DFT results

distrontium cuprate (Immm, No. 71), -1% uniaxial strain along [001] / PBEsol / average volume per atom 14.1 Å³ per atom [measured: unstrained Sr2CuO3 (Immm): volume = 14.54 Å³/atom (diffraction)]
Au₃SnBiSb (Cmcm, No. 63) / MACE-MPA-0 (machine-learned potential) / compression modulus 65 GPa
IrCuZnSn (I-4m2, No. 119) / r2SCAN+SOC / average volume per atom 15.0 Å³ per atom
RhPt5 (Cmmm) / MACE-MPA-0 (machine-learned potential) (remark: without LO-TO splitting) / top zone-centre optical mode 189 cm-1
Rb₂AuBr₃Cl (Amm2, No. 38) / r2SCAN / average volume per atom 36.5 Å³ per atom
La₂Au₃Ag (Pmm2, No. 25) / MACE-MPA-0 (machine-learned potential) (remark: without LO-TO splitting) / top zone-centre optical mode 151 cm-1
LiMg₃La₂Pd₄ (C222, No. 21) / PBEsol / formation energy per atom -0.59 eV per atom
InGaTe₃ (Cmc2₁, No. 36) / r2SCAN+D3(BJ) / average volume per atom 32.2 Å³ per atom
Ca₂AuSb (P4/mmm, No. 123) / PBEsol / lowest zone-centre optic mode frequency (negative when imaginary) 19.32 cm-1
TiTaMoRu (P4mm) / PBEsol+SOC (remark: doubtful: it includes the strain energy of another functional's geometry) / formation energy per atom -0.37 eV per atom
NiPtPd8Bi2 (C2/m) / r2SCAN / DOS within ~0.4 eV of E_F 0.825 states/eV per atom / highest Gamma-point phonon wavenumber of the calculated cell 194.0 cm-1 / alloy formation enthalpy from the C2/m parent compounds PtPd₄Bi and NiPd₄Bi -0.861 meV/atom
LaSc₃S₄ (Pm-3m, No. 221) / r2SCAN / calculated band gap 0.00 eV
CsInSe₂ (I-4m2, No. 119) / r2SCAN / directional harmonic mean hole mass ⟨1/m_h*⟩⁻¹ 1.142 m_e
K₂BaTa₂O₇ (I4/mmm, No. 139), at 4 GPa / PBEsol / average volume per atom 14.1 Å³ per atom
Cd₃ZnSe₄ (R3m, No. 160), at 3 GPa / HSE06 / (V − V_0)/V_0 -5.003 %
ZrTiSi₂ (Pmn2₁, No. 31) / PBEsol / θ_D from elastic constants 583.7 K
SnGeSi₆ (R3, No. 146) / PBEsol (remark: doubtful) / ρ_ph(300 K) in the ab plane 157.5 micro-ohm cm / c-axis electron-phonon resistivity at 300 K 141.0 micro-ohm cm / total EPC strength λ 0.385 / electronic MFP λ_e (T = 300 K) 5.255 nm
TaMoAu2 (Cmmm), on the lattice of TaMoIr2 / MS-B86bl / DOS within ~0.2 eV of E_F 0.867 states/eV per atom / Fermi-surface average of v_F 3.766 10⁵ m/s
Ga₂Si₂O₇ (C2/m, No. 12) / r2SCAN / formation energy per atom -2.57 eV per atom
VRe (Pm-3m, No. 221) / r2SCAN / DOS within ~0.2 eV of E_F 0.443 states/eV per atom / Fermi-surface average of v_F 5.245 10⁵ m/s
MgNi3Sc4 (Im-3m) / BEEF-vdW / compression modulus 84 GPa
AuPbTeF (P4/nmm, No. 129), at 6 GPa / LDA / average volume per atom 19.3 Å³ per atom
SrZn₅ (P6/mmm, No. 191) / optB88-vdW / average volume per atom 18.8 Å³ per atom [measured: SrZn5 (Pnma): volume = 19.59 Å³/atom (diffraction)]
Cu2CdSnTe4 (I-42m) / LDA / average volume per atom 28.3 Å³ per atom
V₂BC (Amm2, No. 38) / RPA@r2SCAN / formation energy per atom -0.53 eV per atom
KBaBO₃ (C2/m, No. 12) / OFR2 / average volume per atom 15.1 Å³ per atom
PbSiTe₃ (P-31m, No. 162) / LDA / calculated band gap 0.00 eV
Au2NiIn (I4/mmm), on the lattice of Au2AgIn / PBEsol / calculated band gap 0.00 eV
CaAgAsO₄ (Cmcm, No. 63) / vdW-DF-cx / calculated band gap 1.21 eV
Nb₅Zn (P-62m, No. 189) / HSE06 / formation energy per atom 0.23 eV per atom
Ge₃S₂Se₂Te₂ (P3m1, No. 156) / r2SCAN / DOS within ~0.2 eV of E_F 0.501 states/eV per atom
K₃RbCl₄ (Cmmm, No. 65) / GW (G0W0@HSE06) / calculated band gap 8.43 eV